In experiments on bulk FeSi2 (beta (orthorhombic), Cmce), the band gap is 0.81 eV (single crystal, 4 K, optical transmission). We ran GGA-PBEsol on fluorite-type FeSi₂ (110) (t_film = 5.7 Å) and found that its computed electronic band gap is 0.00 eV.
We ran HISS on Lu₃Ru₂Ni in P4/mmm and found that its computed electronic band gap is 0.00 eV.